TiBe₂H₂ in P6/mmm, No. 191 | DFT-PBE | volume: 7 Å³/atom
wurtzite CdO | DFT (r2SCAN) | formation energy: -1.2 eV/atom; vs observed: CdO (fcc, Fm-3m): formation enthalpy = -258.2 kJ/mol, or -1.338 eV/atom (298 K)
TlAgPb₂F₆ in P3m1, No. 156 | hybrid DFT (HSE06) | calculated least direct gap: 4.65 eV
LiCu₂Sn in Pmmn, No. 59 | DFT (r2SCAN) | net magnetic moment: 0.0 μB/atom
FeTi₂O₆ in P4̄2₁m, No. 113 | r2SCAN+U (remark: the magnetic order is undecided) | net magnetic moment: 0.4 μB/atom
CaYScO₄ in P4₁22, No. 91 | r2SCAN+U | density: 3.89 g/cm³
TlYSnS₃ in P3m1, No. 156 | DFT (r2SCAN) | density: 5.36 g/cm³ | energy above competing phases: 47 meV/atom | cohesive energy: 4.32 eV/atom
Ta₂WGeC in Cmcm, No. 63 | DFT (r2SCAN) | volume: 14 Å³/atom
LiEuH3 in Pm-3m | DFT (r2SCAN) | shear modulus: 52.5 GPa | Young's modulus: 116 GPa
YCo₃ in R3̄m, No. 166 | DFT (r2SCAN) | largest atomic moment: 1.87 μB | magnetisation: 0.80 T | size of the spin polarisation at Fermi level: 51 % | lead of parallel spins over the best other order: 62 meV per magnetic atom; vs observed: ordered moment = 0.4 μB (single crystal, for Co, polarised neutron diffraction), saturation moment per atom = 0.3125 μB (polycrystal, 4.2 K, magnetisation isotherms to 10 T)
Mn₂GeRuO₆ in R3, No. 146 | DFT (r2SCAN) | volume: 11 Å³/atom
NiAuSnBi in P2₁/m, No. 11, treated as non-magnetic | DFT (r2SCAN) | formation energy: -0.1 eV/atom